Computed values

- Cs4SnWCl12 [P4/mmm]: DFT (PBEsol) calculated band gap 0.00 eV
- polar orthorhombic hafnium dioxide [Pca2_1, orthorhombic], (001) in-plane biaxial strain of +1%: DFT (PBEsol) (remark: doubtful: the k-points may have missed a band edge, or a crossing of bands) calculated band gap 4.33 eV [measured: HfO2 (phase not stated): band gap = 5.6 eV (approximate, gate dielectric)]
- rhombohedral hafnium titanate (HfTiO4) [R-3m, rhombohedral], cell parameters taken from HfZrO4: vdW-DF-cx calculated band gap 1.34 eV [measured: HfTiO4 (orthorhombic, Pbcn): optical gap = 3.42 eV (film, as deposited, indirect allowed transition, XPS Hf:Ti 0.48:0.52, optical absorption)]
- CaMg2PBi [P3m1], +3.6% biaxial strain in the (11-20) plane, other dimensions held: DFT (PBEsol) calculated band gap 0.26 eV
- tetragonal tin hydride (SnH) [P4_2/mmc, tetragonal]: DFT-LDA calculated band gap 0.00 eV
- monoclinic cobalt monogermanide, (001) in-plane biaxial strain of +3%: DFT (PBE) calculated band gap 0.00 eV [measured: unstrained CoGe (P213): band gap = 0 eV (metallic, no gap)]
- tetragonal Na2Pb2Cl3I3 [P-4m2, tetragonal], at a pressure of 1 GPa: PBE0@PBE calculated band gap 3.19 eV
- monoclinic Sn3GeO8 [C2/m, monoclinic], uniaxial [100] strain of -4.5%, laterally clamped: HSE06@PBE calculated band gap 2.79 eV
- monoclinic yttrium orthoniobate (YNbO4) [P2/c, monoclinic], (010)-plane biaxial strain: +2%, cell clamped out of plane: RPBE calculated band gap 3.26 eV [measured: unstrained YNbO4 (C2/c): band gap = 4.4 eV (transmittance)]
- trigonal HgBe3S2Se2 [P3m1, trigonal]: HSE06@PBE calculated band gap 2.42 eV
- orthorhombic BaSrZrTiO6 [Pmm2, orthorhombic]: HSEsol calculated band gap 3.93 eV
- rhombohedral lithium niobium bismuth oxide (Li2NbBiO6) [R-3, rhombohedral], (0001)-plane biaxial strain: +2.25%, cell clamped out of plane: SCAN calculated band gap 1.34 eV
- CsCl-type CdAg: LAK calculated band gap 0.00 eV [measured: band gap = 0 eV (metallic, no gap)]
- rhombohedral cadmium bismuth tantalum oxide (Cd2BiTaO6) [R-3, rhombohedral], (0001) in-plane biaxial strain of -1%: DFT (PBEsol) calculated band gap 2.00 eV
- trigonal cesium thallium iodide (CsTlI2) [P-3m1, trigonal]: GW (G₀W₀@PBE) calculated band gap 4.37 eV
- rock-salt hafnium monocarbide [Fm-3m, cubic], uniaxial [001] strain of +1.5%, laterally clamped: DFT (PBEsol) calculated band gap 0.00 eV
- hexagonal WHfS3Te [P-6m2, hexagonal]: optB88-vdW calculated band gap 0.00 eV
- SrCaZrTiO6 [P4/n]: DFT (PBE) calculated band gap 2.78 eV
- trigonal gallium aluminum phosphide (Ga3AlP4) [P3m1, trigonal]: DFT (PBEsol) calculated band gap 1.32 eV
- tetragonal Cd3S2Se [I-4m2, tetragonal]: DFT (PBEsol) calculated band gap 0.77 eV
- orthorhombic copper zinc fluoride (CuZnF3) [Cmcm, orthorhombic], at a pressure of 16 GPa: PW91 calculated band gap 0.00 eV
- Hf5Se7Te3 [P3m1], +1.12% shear strain between [11-20] and [0001]: vdW-DF-cx calculated band gap 0.00 eV
- trigonal scandium aluminum nitride (Sc5AlN6) [P31m, trigonal]: HSE03 calculated band gap 1.61 eV
- Ba2TiVS6 [P-3m1], +2% biaxial strain in the (0001) plane, other dimensions held: DFT (PBE) calculated band gap 0.00 eV